Calculated properties

formula	space group	system	method	result	observed
post-perovskite MgGeO3	Cmcm	+2% biaxial strain in the (010) plane	vdW-DF-cx	strain-induced change in total energy 9.249 meV per atom; mean in-plane stress σ∥ (positive = tensile) 8.090 GPa	-
AuPd4	Immm, #71	under biaxial strain of +1.5% in the (010) plane	PET-OMAD-S (machine-learned potential)	volume per atom 15.1 A^3/atom	-
NbNiP2	P63/mmc, #194	-	DFT (PBEsol)	volume per atom 13.7 A^3/atom	NbNiP2 (Pnma): volume = 13.78 Å³/atom (diffraction)
strontium hafnate	R-3, #148	-	DFT (PBEsol)	volume per atom 14.6 A^3/atom	-
MgRuAl	Pmmm	-	HSE06 hybrid DFT	DOS near EF (about ±0.2 eV) 0.244 states/eV per atom; spin polarization near EF 10.17 %; Hill-averaged shear modulus GH 56.62 GPa; E_VRH 143.9 GPa; largest local magnetic moment (spin contribution) 0.438 Bohr magnetons; ν_VRH 0.271	-
Ga4MgAs4Se	R3m, #160	using the MgAl4As4Se cell parameters	M06-SX	theoretical electronic band gap 1.31 eV	-
Hf3ZrN4	Cmmm	-	vdW-DF3-opt1	theoretical electronic band gap 0.00 eV	-
BeRb2Cs2AsP	R3m, #160	under biaxial strain of +2.25% in the (0001) plane	DD-r2SCANH	theoretical minimum vertical band gap 2.224 eV	-
NiCuGa	Amm2	-	HSE06 hybrid DFT	lowest zone-center optical phonon frequency (negative if imaginary) 63.08 cm⁻¹	-
GaZn2LaMg	I-4m2, #119	-	WC	volume per atom 20.3 A^3/atom	-
scandium niobate	C2/m, #12	-	r2SCAN meta-GGA	crystallographic density Dx 4.076 g/cm³; mean NN distance 1.929 Å; cell parameter a 12.87 Å; b 3.901 Å; unit-cell parameter c 6.855 Å; β angle of the conventional unit cell 107.1 °	-
Ru4Nb5Hf3	I4/mmm, #139	uniaxially strained by -2% along [001]	r2SCAN meta-GGA	cell parameter a 4.537 Å; unit-cell parameter c 20.02 Å; crystallographic density Dx 11.32 g/cm³; mean NN distance 2.788 Å; shortest bond length from Nb to its first coordination sphere 2.758 Å; longest Nb–neighbour distance in the first coordination sphere 3.208 Å	-
La2SnSe	P4/mmm	-	MACE-MPA-0 (machine-learned potential)	ΔEf -1.38 eV/atom	-
CdMgSe2	P-4m2, #115	-3.6% biaxial strain in (001), no Poisson relaxation	r2SCAN meta-GGA	strain-induced change in total energy 27.22 meV per atom; mean in-plane stress σ∥ (positive = tensile) -4.593 GPa	-
RbIF	I4/mmm, #139	-	HSE06 hybrid DFT	crystallographic density Dx 4.093 g/cm³; mean NN distance 2.667 Å; cell parameter a 4.228 Å; unit-cell parameter c 21.00 Å; average distance from the Rb site to its 5 nearest neighbors 2.946 Å	-
AlGaBAs3	P3m1, #156	under 10 GPa pressure	r2SCAN+D3(BJ)	volume per atom 17.9 A^3/atom	-